Computed values

| formula | symmetry | case | method | remark | result | measured |
|---|---|---|---|---|---|---|
| triclinic Cr3S5SeV | P1 | - | MACE-MPA-0 (machine-learned potential) | not the ground state | aggregate shear-wave velocity VS 3.291 km s⁻¹; elastic Debye temperature θD 412.3 K | - |
| triclinic Ga2O11Si4 | P-1 | - | rVV10 | without LO-TO splitting | ω_max(Γ) 1050 cm^-1 | - |
| monoclinic BaO8P2Si | C2/m | - | PBEsol | - | frequency of the lowest Γ-point optical mode (negative values denote imaginary frequencies) 84.69 cm^-1; relative permittivity εr (electronic contribution, averaged over directions) 2.906; long-wavelength index of refraction (isotropic average) 1.705 | - |
| K2CdSnBr6 | R3 | - | PET-MAD-S 1.6 (machine-learned potential) | without LO-TO splitting | ω_max(Γ) 159 cm^-1 | - |
| cubic Al2Ni | Fm-3m | - | r2SCAN | - | a-axis lattice constant 5.636 Å; ρ 4.180 g/cm^3; average nearest-neighbor distance ⟨dNN⟩ 2.440 Å; average distance from Al to its 4 nearest neighbors 2.440 Å | - |
| Zn3SSeTe | Cm | +1.12% shear strain between [001] and [010] | LDA | - | energy difference ΔE with respect to the unstrained lattice 0.367 meV/atom; shear component of the stress tensor 0.471 GPa | - |
| rhombohedral Al4As3P | R3m | at 6 GPa | r2SCAN | - | volume change -6.348 % | - |
| monoclinic CdLiO2Rb | C2/m | (001)-plane biaxial strain: +3%, cell clamped out of plane | r2SCANh | - | calculated band gap 2.34 eV | - |
| cubic Cd8Ni3Pd | Pm-3m | - | r2SCAN | - | frequency of the lowest Γ-point optical mode (negative values denote imaginary frequencies) 72.04 cm^-1 | - |
| trigonal Al8As3P4Sb | P3m1 | -0.75% strain applied along the [11-20] axis | PBEsol | - | frequency of the lowest Γ-point optical mode (negative values denote imaginary frequencies) 32.92 cm^-1 | - |
| orthorhombic MoNi3 | Pmmm | using the MoPt3 cell parameters | PBEsol | - | electronic density of states near the Fermi level (within about 0.2 eV) 1.471 states/eV per atom; avg. Fermi velocity vF 2.348 10⁵ m/s; Drude plasma energy ħω_p averaged over directions 4.420 eV; ⟨ρλ⟩ (orientational average) 8.103 10⁻¹⁶ Ω m² | - |
| tetragonal SnTeTl2 | I-42d | - | PET-OMat-S (machine-learned potential) | - | average volume per atom 41.2 Å^3/atom | - |
| MgZrAu2 | P63/mmc | - | v2-sregTM | - | calculated band gap 0.00 eV | - |
| Ca3SnS4 | P4/mmm | - | LDA | - | frequency of the lowest Γ-point optical mode (negative values denote imaginary frequencies) 61.39 cm^-1 | - |
| hexagonal CsLa2O4Rb | P-6m2 | - | PET-OMat-S+D3(BJ) (machine-learned potential) | - | modulus of rigidity (Hill average) 31.98 GPa; polycrystalline Young's modulus (Hill) 82.84 GPa; stiffness matrix element C11 149.6 GPa; stiffness matrix element C12 54.59 GPa; stiffness matrix element C13 28.59 GPa; stiffness matrix element C33 101.8 GPa | - |
| chalcopyrite silver indium telluride | - | +2.25% strain applied along the [110] axis | r2SCAN | without LO-TO splitting | ω_max(Γ) 163 cm^-1 | unstrained AgInTe2 (I-42d): highest zone-centre phonon 168 cm⁻¹ (far-infrared reflectivity) |
| half-Heusler BiErPd | - | - | PBEsol | - | electronic density of states near the Fermi level (within about 0.2 eV) 2.849 states/eV per atom; avg. Fermi velocity vF 0.715 10⁵ m/s; near-EF spin polarization -90.67 %; largest atomic spin magnetic moment 2.598 μ_B | - |
| NaCaLuH6 | P-6 | -0.5% biaxial strain in the (0001) plane | r2SCANh | - | calculated minimum direct energy gap 4.795 eV | - |
| triclinic CuLiS2Se2SnZn | P1 | - | LDA | doubtful: it includes the strain energy of another functional's geometry | energy relative to the composition-weighted average of Cu2ZnSnS2Se2 and Li2ZnSnS2Se2 in their C2 forms 1.622 meV/atom | - |
| cubic C4NbV3 | Pm-3m | - | GFN1-xTB (tight binding) | - | modulus of rigidity (Hill average) 113.8 GPa; polycrystalline Young's modulus (Hill) 294.2 GPa; stiffness matrix element C11 486.1 GPa; stiffness matrix element C12 110.2 GPa; stiffness matrix element C44 80.42 GPa; polycrystalline Poisson's ratio ν (Hill average) 0.292 | - |
| η-AuSn4 | Ccce | -1.5% strain applied along the [100] axis | PBEsol | - | average volume per atom 24.8 Å^3/atom | unstrained AuSn4 (Aea2): volume 24.84 Å³/atom (diffraction) |
| trigonal HfPt2Se6 | P-3m1 | at 8 GPa | r2SCAN+D3(BJ) | without LO-TO splitting | ω_max(Γ) 255 cm^-1 | - |
| tetragonal CaCu2SiTe4 | I-42m | - | PBEsol+U+D4 | - | effective mass of electrons 0.46 m_0 | - |
| trigonal HfN3Sc2 | P-3m1 | - | HSE06 | - | average volume per atom 11.4 Å^3/atom | - |
| tetragonal GeTiZr | I4/mmm | - | HSE06 | doubtful: it includes the strain energy of another functional's geometry | formation enthalpy -0.49 eV atom⁻¹ | - |
| Co3Rh | Pm-3m | on the lattice of Ir3Rh | HSE06 | doubtful: the run may have ended in a false, metastable or unconverged electronic or spin state | electronic density of states near the Fermi level (within about 0.2 eV) 0.451 states/eV per atom; near-EF spin polarization -65.69 %; largest atomic spin magnetic moment 2.305 μ_B | - |
| cubic BaSr | Fd-3m | - | HISS+SOC | - | electronic density of states near the Fermi level (within about 0.2 eV) 1.334 states/eV per atom; avg. Fermi velocity vF 2.992 10⁵ m/s | - |
| La2GaSi2Ge | P-6m2 | on the lattice of La2GaAl2Ge | r2SCAN | - | electronic density of states near the Fermi level (within about 0.2 eV) 0.622 states/eV per atom; Drude plasma energy ħω_p averaged over directions 4.395 eV; ab-plane unscreened plasma frequency 4.811 eV; intraband plasma frequency ωp (E ∥ c) 3.414 eV; ⟨ρλ⟩ (orientational average) 14.21 10⁻¹⁶ Ω m²; ρλ figure of merit for basal-plane transport 12.36 10⁻¹⁶ Ω m² | - |
| tetragonal TiW | P4/nmm | - | LDA | - | average volume per atom 15.5 Å^3/atom | - |
| orthorhombic HfNbNiSi3 | Amm2 | - | PBEsol | - | formation enthalpy -0.54 eV atom⁻¹ | - |
| rhombohedral F6NiW | R-3 | - | HSEsol | - | calculated minimum direct energy gap 2.022 eV; largest atomic spin magnetic moment 1.770 μ_B | - |
| H4PbNCl3 | R3 | +2.25% shear strain between [1-100] and [0001] | DD-RSH-CAM | - | calculated band gap 4.52 eV | - |